First-principles data

Cd2SeTe (#156), neutral cadmium vacancy (VCd) (next to 1 Se and 3 Te), calculated in a cell of 36 atoms | r2SCAN meta-GGA | mean radial displacement of the defect's first coordination shell (positive outward) -0.283 Å | maximum host-atom displacement 0.314 Å
C2Ge4SiSn (#6) | PET-OMat-S (machine-learned potential) | volume 17 A^3/atom
CuGaO6Si2 (#146), neutral antisite copper on the silicon sublattice (CuSi) (site 1 of 2), 40-atom supercell, referenced to the pure elements | r2SCAN meta-GGA | formation energy E_f 4.3 eV
Co8Cu2NbTi (#8), zinc on the copper site (ZnCu) (next to 12 Co, 3 Cu and 1 Nb), substitution level 1/6 | r2SCAN meta-GGA (remark: doubtful) | substitutional energy -0.5 eV
AsBaLi (#187), yttrium on the barium site (YBa), substitution level 1/8 | HSE06 hybrid DFT | theoretical widest band gap in the vicinity of the Fermi level 0.636 eV | theoretical HOMO-LUMO gap 0.235 eV | cell spin magnetic moment 1 μ_B | maximum atom-resolved spin moment 0.080 μ_B
Na2MgCoF6 (R3) | HSE06 hybrid DFT | compression modulus 75 GPa
In3N8Sc5 (#47), neutral scandium vacancy (VSc) (site 1 of 2), 32-atom supercell, referenced to the pure elements | DFT (PBEsol) | formation energy E_f 9.1 eV
BeTe2Zn(11-20) surface (#156), thickness t = 4.1 Å | HSE12s (remark: doubtful: it includes the strain energy of another functional's geometry) | surface energy 0.2 J m-2
Al5CuIrNi3 (#99) | MACE-MPA-0 (machine-learned potential) (remark: without LO-TO splitting) | highest phonon wavenumber at q = 0 (without LO–TO splitting) 364 1/cm
Cu3AsS4 (Fmm2) | HSE06 hybrid DFT | theoretical band gap 0.8 eV [observed: Cu3AsS4 (Pmn21): band gap = 1.28 eV (powder, diffuse reflectance absorption edge)]
InGaAl3As3Sb2 (C222) | PET-OMat-S+D3(BJ) (machine-learned potential) | compression modulus 60 GPa
CuTa(100) surface (#129), thickness t = 11.1 Å | PET-MAD-S 1.6 (machine-learned potential) | surface energy 2.5 J m-2
DyFe4Si2(100) surface (#136), thickness t = 3.5 Å | SevenNet-0 (machine-learned potential) | surface energy 2.2 J m-2
Li3Ni2O6Sb(010) surface (#12), thickness t = 8.9 Å | HISS (remark: doubtful: it includes the strain energy of another functional's geometry) | surface energy 1.3 J m-2
RuZr5(100) surface (#12), thickness t = 20.5 Å | HSE06 hybrid DFT | density of states N(E) averaged over approximately E_F ± 0.2 eV 0.969 states/eV per atom
Ti5Co3 (P4/mmm), Mo substituting for Ti (site 1 of 3), 1 in 20 | r2SCAN meta-GGA | unit cell dimension a 2.996 Å | lattice parameter c 12.67 Å | average distance from the impurity site to the 8 nearest atoms 2.604 Å | relative change in volume per atom 0.128 %
Au2Ga2Sn (P63/mmc) | DFT (PBEsol) | density of states N(E) averaged over approximately E_F ± 0.4 eV 0.317 states/eV per atom
Au2HgSSe2SiTe (#8) | DFT (PBEsol) | highest zone-center phonon frequency of the computed cell 489.6 1/cm | excess enthalpy over a mechanical mixture of Cm Au2HgSiSSe3 and Cm Au2HgSiSTe3 2.533 meV per atom | Hill shear modulus 9.03 GPa | modulus of elasticity (Hill average) 25.05 GPa | Poisson's ratio from the Hill-averaged bulk and shear moduli 0.387 | speed of sound (longitudinal, polycrystalline) 2.498 km/s
MnFePt2Ni12 (P4/mmm), neutral H interstitial, 32-atom cell | r2SCAN meta-GGA (remark: doubtful: the average over energy may be far from the value at the Fermi level itself, and can even change the other way) | spin polarization P close to the Fermi level -64.51 %
hexagonal GaTe, indium on the gallium site (InGa), substitution level 1/16 | rVV10 | unit cell dimension a 4.178 Å | lattice parameter c 16.95 Å | average distance from the impurity site to the 4 nearest atoms 2.801 Å | relative change in volume per atom 1.103 %
Mg3YZn3 (#176) | PET-OMat-S (machine-learned potential) (remark: without LO-TO splitting) | highest phonon wavenumber at q = 0 (without LO–TO splitting) 247 1/cm
wurtzite BP (P63mc), Zn substituting for B, 1 in 36 | r2SCAN meta-GGA | unit cell dimension a 3.205 Å | lattice parameter c 5.329 Å | average distance from the impurity site to the 4 nearest atoms 2.178 Å | relative change in volume per atom 1.534 %
As2Fr2Ge (#15), neutral lithium in an interstitial position (Li_i), calculated in a cell of 30 atoms | DFT (PBEsol) | theoretical widest band gap in the vicinity of the Fermi level 0.438 eV | theoretical HOMO-LUMO gap 0.000 eV
Ni4O8Zn (#166) | r2SCAN meta-GGA (remark: not the ground state) | maximum atom-resolved spin moment 1.666 μ_B
cubic double perovskite AlO6Sr2Ta, platinum on the aluminum site (PtAl), substitution level 1/4 | r2SCAN meta-GGA | substitutional energy 9.1 eV
Au6Si (P4/mmm) | r2SCAN+SOC | density of states N(E) averaged over approximately E_F ± 0.4 eV 0.312 states/eV per atom
S5Sc6Si(010) surface (#12), thickness t = 5.5 Å | DFT (PBEsol) | surface energy 1.2 J m-2
BiCu3Sn2 (#194), germanium on the tin site (GeSn), substitution level 1/12 | SG4 | density of states N(E) averaged over approximately E_F ± 0.4 eV 0.399 states/eV per atom
Al5Si (#157), gallium on the silicon site (GaSi), substitution level 1/12 | r2SCAN+SOC | density of states N(E) averaged over approximately E_F ± 0.4 eV 0.403 states/eV per atom
AlGeP (#156) | DFT (PBEsol) | volume 21 A^3/atom
O3-NaTiS2 (R-3m) | DFT-LDA | density of states N(E) averaged over approximately E_F ± 0.2 eV 0.689 states/eV per atom | mean Fermi velocity ⟨v_F⟩ 2.855 10⁵ m/s
GeSe3Sn2 (#156) | PET-OMAD-S (machine-learned potential) | softest optical mode frequency at q = 0 (negative if unstable) 20.03 1/cm